Computed values

With revPBE, we obtain for orthorhombic Nb2 O8 V1 W1(0 1 0) (No. 35) (6.8 Å film) (remark: not the ground state) a calculated bandgap of 0.00 eV.
With DFT-LDA, we obtain for Ca3Ag3AsP2 (P-62c) (remark: doubtful: it includes the strain energy of another functional's geometry) a heat of formation of -0.85 eV per atom.
Calculations on trigonal As1 In2 Sb1(11-20) (No. 156) (4.4 Å film) with r2SCAN meta-GGA yield a surface energy of 0.36 J m⁻².
With r2SCAN meta-GGA, we obtain for a Cd atom occupying a Ga lattice site (site 1 of 4) in a sheet of Ga4 In2 S5 Se1 (1 in 12) (remark: doubtful) an ionization potential (IP) of 6.28 eV.
Calculations on orthorhombic Mo1 W2(0 1 0) (No. 65) (9.5 Å film) with r2SCAN meta-GGA (remark: doubtful) yield a N(E) within ~0.2 eV of E_F of 0.955 states/eV per atom.
Calculations on tetragonal Ba1 Mo1 O8 Pb1 W1 (No. 82) with LDA+U yield a calculated bandgap of 3.29 eV.
With DFT (PBEsol), we obtain for trigonal As3 O12 Pb2 Sb1 (No. 149) a heat of formation of -1.34 eV per atom.
With DFT-LDA, we obtain for rhombohedral C2 Ti1 Zr1(11-20) (No. 166) (8.0 Å film) a calculated bandgap of 0.00 eV.
Calculations on the (110) surface of Sc2AlN3 (I4/mmm) (4.4 Å film) with r2SCANh yield an electron affinity (EA) of 1.83 eV.
Calculations on A15 Nb3Sb with r2SCAN meta-GGA yield an a-axis lattice constant of 5.281 Å, a theoretical density of 9.031 g/cm3, a ⟨d_NN⟩ of 2.718 Å and an average distance between Sb and its 12 nearest neighbours of 2.952 Å. When it is measured, a = 5.26 Å (A15) and the density is 8.83 g/cm³ (β-W).
Calculations on a neutral Ba vacancy defect in matlockite-type BaFBr (No. 129) (24-atom cell) with DFT (PBE) yield a calculated width of the largest electronic gap close to E_F of 5.707 eV and a calculated E_LUMO − E_HOMO of 0.000 eV. When undoped BaFBr (P4/nmm) is measured, the optical gap is 7.6 eV (excitation spectrum threshold).
Calculations on Sn2Si3C5 (P3m1) with HSE03 yield a calculated bandgap of 1.33 eV.
With DFT (PBEsol), we obtain for GeSi3 (Pmc21) an atomic volume of 20.6 A^3/atom.
With EAM (force field), we obtain for monoclinic Fe2 Ni3 (No. 12) an atomic volume of 10.6 A^3/atom.
Calculations on a S atom occupying a Se lattice site (next to 4 Zn) in monoclinic Cd2 Se3 Te2 Zn3 (No. 8) (1 in 9) with HSE06 hybrid DFT yield a calculated width of the largest electronic gap close to E_F of 0.886 eV and a calculated E_LUMO − E_HOMO of 0.886 eV.
Calculations on orthorhombic barium metagermanate(0 0 1) (12.8 Å film) with DFT (PBEsol) yield an electron affinity (EA) of 1.81 eV.
Calculations on monoclinic Mo1 Se1 Te1 (No. 12) with DFT-LDA yield a directionally averaged hole effective mass (harmonic mean) of 1.129 mₑ.
Calculations on tetragonal Nb1 Ru2 Ta1(1 1 0) (No. 123) (6.5 Å film) with DFT (PBE) yield a calculated bandgap of 0.00 eV.
With revPBE, we obtain for orthorhombic Mo1 W1(0 1 0) (No. 65) (8.9 Å film) a calculated bandgap of 0.00 eV.
Calculations on monoclinic Al1 Ga3 N4(0 1 0) (No. 8) (6.3 Å film) with DFT-LDA (remark: doubtful: it includes the strain energy of another functional's geometry) yield a surface energy of 2.13 J m⁻².
With DFT (PBEsol), we obtain for Mg12As6BiP (R-3m) an atomic volume of 24.0 A^3/atom.
With HSE06 hybrid DFT, we obtain for cubic barium zirconium oxide (No. 221) a calculated width of the largest electronic gap close to E_F of 4.532 eV and a calculated E_LUMO − E_HOMO of 4.532 eV. In experiments on BaZrO3 (Pm-3m), the band gap is 4.93 eV (powder, diffuse reflectance).
Calculations on CdHgZnS3 (P3m1) with DFT (PBEsol) yield a bulk modulus B_0 of 65 GPa.
With DFT (PBEsol), we obtain for GaScAl2O6 (R3) a calculated width of the largest electronic gap close to E_F of 4.597 eV and a calculated E_LUMO − E_HOMO of 4.597 eV.
With LAK, we obtain for a neutral B vacancy defect in calcite-type gallium orthoborate (40-atom cell, from the pure elements) (remark: doubtful: it includes the strain energy of another functional's geometry) an E_form of 10.83 eV.
With DFT (PBEsol), we obtain for a neutral Al vacancy defect (site 1 of 3) in monoclinic Al3 As7 Ga4 (No. 8) (42-atom cell) a mean outward NN displacement Δr around the defect of -0.251 Å and a largest host-atom relaxation distance of 0.330 Å.
Calculations on C substituting for N (next to 4 Nb and 2 Ta) in TaNbN2 (Imm2) (1 in 16) with r2SCAN meta-GGA yield an a-axis lattice constant of 2.949 Å, a b of 11.51 Å, a unit-cell parameter c of 5.115 Å, a mean dopant–neighbour distance over the 6 closest atoms of 2.220 Å and a lattice volume change on a per-atom basis of 0.293 %.
With DFT (PBE), we obtain for rhombohedral Pb2 S1 Te1(11-20) (No. 166) (6.7 Å film) a surface energy of 0.45 J m⁻².
Calculations on a neutral Ir vacancy (site 2 of 2) in a sheet of BiIr2NbS8 (36-atom cell) with r2SCAN meta-GGA yield an electron affinity (EA) of 5.67 eV.
With DFT (PBE), we obtain for P substituting for C (site 5 of 6) in TaSiC2 (P3m1) (1 in 18) a N(E) within ~0.4 eV of E_F of 0.325 states/eV per atom.
With DFT (PBEsol), we obtain for Zn substituting for Ag in Cs2YAgCl6 (Fm-3m) (1 in 4) an a-axis lattice constant of 10.57 Å, a mean dopant–neighbour distance over the 6 closest atoms of 2.677 Å and a lattice volume change on a per-atom basis of 0.130 %.
Calculations on a neutral Ga vacancy defect (site 2 of 3) in trigonal Al1 As4 Ga3 (No. 156) (32-atom cell, from the pure elements) with MACE-MPA-0+D3(BJ) (machine-learned potential) yield an E_form of 2.83 eV.